Ge2Au2Te5 (space group No. 164) | rev-vdW-DF2 (remark: doubtful) | D(E) averaged from about 0.2 eV below to about 0.2 eV above EF 0.406 states/eV per atom
ordered Ge0.25Si0.75O2 (space group No. 143) | HSE06 | computed minimum vertical band gap 6.496 eV
antifluorite dipotassium hexachloroplatinate | HSE06@PBE | computed VBM–CBM gap 3.1 eV
HfSi2O6 (space group C222), +1.8% shear strain between [100] and [010] | LDA | computed minimum vertical band gap 5.036 eV
PtPdSi2 (space group No. 4) | PET-OMat-S (machine-learned potential) | lowest q = 0 optical phonon frequency ν_opt (minus sign if imaginary) 44.38 cm⁻¹
V2WMoTe8 (space group No. 25), +0.75% (010) biaxial strain | rev-vdW-DF2 | energy relative to the unstrained structure 1.157 meV/atom | average in-plane normal stress (+ tensile, − compressive) 1.017 GPa
ilmenite NaBiO3 (space group R-3) | PET-MAD-S 1.6 (machine-learned potential) | volume per atom 14 Å³/atom [lab value: volume 14.31 Å³/atom (diffraction)]
Cd2Be2S3Te (space group No. 156) | PBE | ΔHf -0.5 eV per atom
HfMo2N3 (space group P-3m1) | SCAN | D(E) averaged from about 0.2 eV below to about 0.2 eV above EF 0.508 states/eV per atom
SnGe4Pb (space group P21) | PBEsol | volume per atom 27 Å³/atom
elemental tantalum (Ta) (space group No. 229), +1.5% (110) biaxial strain | PBEsol | volume per atom 18 Å³/atom [lab value: unstrained Ta (Im-3m): volume 18.06 Å³/atom (diffraction)]
Bi2TaSbO8 (space group No. 8), +1.5% (010) biaxial strain | SevenNet-0 (machine-learned potential) | energy relative to the unstrained structure 2.381 meV/atom | average in-plane normal stress (+ tensile, − compressive) 1.705 GPa